Computed values

* hexagonal potassium indium silicide KInSi [P-6m2]: GGA-PBEsol atomic volume 30.8 Å3/atom
* trigonal sodium calcium lanthanum bromide NaCaLaBr6 [P3], -0.75% biaxial strain in the (11-20) plane: r2SCAN+SOC atomic volume 28.1 Å3/atom
* LaCaSi4 [P6/mmm]: PET-OMat-S (machine-learned potential) atomic volume 21.1 Å3/atom
* trigonal Al3NP2 [P3m1]: r2SCAN meta-GGA atomic volume 16.8 Å3/atom
* rhombohedral NaGeCl3 [R3c]: GGA-PBEsol atomic volume 27.2 Å3/atom
* In3Ga2Al2P7 [R3m]: GGA-PBEsol atomic volume 22.4 Å3/atom
* orthorhombic ordered Hg0.8Zn0.2S0.8Te0.2 [Imm2]: DFT-LDA atomic volume 25.1 Å3/atom
* tetragonal Li2PbGeS4 [I-42m], -2.4% uniaxial strain along [001]: r2SCAN meta-GGA atomic volume 20.7 Å3/atom
* monoclinic In3GaAl2P4As2 [Cm]: r2SCAN meta-GGA atomic volume 23.7 Å3/atom
* orthorhombic zinc vanadium oxide ZnV2O6 [Amm2], at 4 GPa: OFR2 atomic volume 14.0 Å3/atom; vs measured: ZnV2O6 (C2) at ambient pressure: volume = 11.07 Å³/atom (diffraction)
* trigonal Sn2As2Te5 [P-3m1], -1% biaxial strain in the (0001) plane: rVV10 atomic volume 31.0 Å3/atom
* tetragonal lithium silver indium sulfide LiAgIn2S4 [I-4]: AM05 atomic volume 23.5 Å3/atom
* layered hexagonal MgMoN2, +2% uniaxial strain along [0001]: r2SCAN meta-GGA atomic volume 9.8 Å3/atom; vs measured: unstrained MgMoN2 (P63/mmc): volume = 9.68 Å³/atom (298 K, diffraction)
* tetragonal Sc2Ir intermetallic [I4/mmm]: HSE06 hybrid DFT atomic volume 20.1 Å3/atom
* tetragonal magnesium copper zirconium telluride MgCu2ZrTe4 [I-42m]: HSE06 hybrid DFT atomic volume 30.5 Å3/atom
* cubic MgHfPd2 intermetallic [Fm-3m], +3% biaxial strain in the (111) plane: DFT-LDA atomic volume 16.7 Å3/atom
* orthorhombic ordered In0.8Al0.2Sb [Imm2]: PET-OMAD-S (machine-learned potential) atomic volume 33.4 Å3/atom
* tetragonal La4Ni2Zn2BC [I4/mmm]: SCAN+rVV10 atomic volume 21.4 Å3/atom
* orthorhombic niobium cobalt boride NbCo2B2 [Fmmm]: HSE06 hybrid DFT atomic volume 9.4 Å3/atom
* orthorhombic Al3PAsSb [C2221], at 3 GPa: r2SCAN meta-GGA atomic volume 23.1 Å3/atom
* tetragonal vanadium niobium oxide VNbO5 [P4/nmm]: HSE06+D3 atomic volume 13.6 Å3/atom
* beta-cristobalite SiO2 [I-42d]: PET-MAD-S 1.6+D3(BJ) (machine-learned potential) atomic volume 14.6 Å3/atom; vs measured: SiO2 (P3121): volume = 12.58 Å³/atom (diffraction)
* cubic Cu3PTe4 [P-43m]: HSE06 hybrid DFT atomic volume 25.9 Å3/atom
* hexagonal PtPd3 intermetallic [P-6m2]: SCAN atomic volume 14.8 Å3/atom
* tetragonal SrRh2B2N [I4/mmm], at 10 GPa: HSEsol atomic volume 11.6 Å3/atom
* rhombohedral TaW4 intermetallic [R-3m]: r2SCAN meta-GGA atomic volume 16.2 Å3/atom
* γ-TiAl: EAM (force field) atomic volume 16.7 Å3/atom
* cubic MnFeAl2 intermetallic [Fm-3m]: MS1 atomic volume 13.4 Å3/atom
* YScZnNi [F-43m]: SevenNet-l3i5 (machine-learned potential) atomic volume 19.1 Å3/atom
* rhombohedral ordered LaAs0.5Sb0.5 [R-3m]: PET-MAD-S 1.6 (machine-learned potential) atomic volume 32.1 Å3/atom
* anatase HfO2, at 12 GPa: GGA-PBEsol atomic volume 13.0 Å3/atom; vs measured: HfO2 (P21/c) at ambient pressure: volume = 11.53 Å³/atom (diffraction)
* SrPd2As2 [I4/mmm]: PET-OMat-S (machine-learned potential) atomic volume 20.4 Å3/atom